Comparing methods with experiment: lattice constant a

HoPt3 (Pm-3m): expt.: 4.058 Å (ordered Cu3Au type); 4.064 Å (X-ray powder diffraction) | calculated: DFT-PBE 4.108 Å; DFT (LDA) 4.015 Å; PBE0 4.07 Å; DFT-PBEsol 4.046 Å; DFT-r2SCAN 4.076 Å
epsilon-W2C: expt.: 5.185 Å (ε-Fe2N type, powder, sintered at 1920 K, composition about WC0.43-0.45, neutron diffraction); 5.184 Å (ε-Fe2N type, powder, quenched from 2370-2670 K, neutron diffraction); 5.19 Å (ε-Fe2N type, powder, neutron diffraction) | calculated: DFT-r2SCAN 5.234 Å; DFT-PBE 5.248 Å; DFT-PBEsol 5.201 Å
CeRu4Sn6 (I-42m): expt.: 6.881 Å (tetragonal, non-centrosymmetric, single crystal, diffraction) | calculated: DFT-r2SCAN 6.882 Å
CdCr2S4 thiospinel: expt.: 10.247 Å (cubic spinel, 300 K, X-ray diffraction); 10.19 Å (spinel); 10.21 Å (spinel); 10.243 Å (spinel) | calculated: DFT-PBEsol 10.15 Å; DFT-PBE 10.31 Å; PBE0 10.28 Å; DFT-HSE06 10.28 Å; HSEsol 10.18 Å
half-Heusler NbRuSb (F-43m): expt.: 6.137 Å (experimental value quoted from Evers et al.) | calculated: DFT-r2SCAN 6.162 Å; DFT-PBE 6.179 Å; DFT-PBEsol 6.122 Å
skutterudite CeRu4P12: expt.: 8.038 Å (filled skutterudite) | calculated: DFT-PBEsol 8.007 Å; revPBE+D3 7.949 Å; DFT-HSE06 8.02 Å; DFT (LDA) 7.969 Å; r2SCAN+D4 8.04 Å
CsIO3 (R3m): expt.: 6.605 Å (296 K, diffraction) | calculated: r2SCAN+D4 6.596 Å; AM05 6.649 Å; PBE0 6.69 Å; DFT-HSE06 6.669 Å; DFT-PBEsol 6.517 Å
Cs4Au6S5 (P31m): expt.: 10.243 Å (single crystal, single-crystal X-ray diffraction) | calculated: DFT-r2SCAN 10.39 Å; DFT-PBEsol 10.24 Å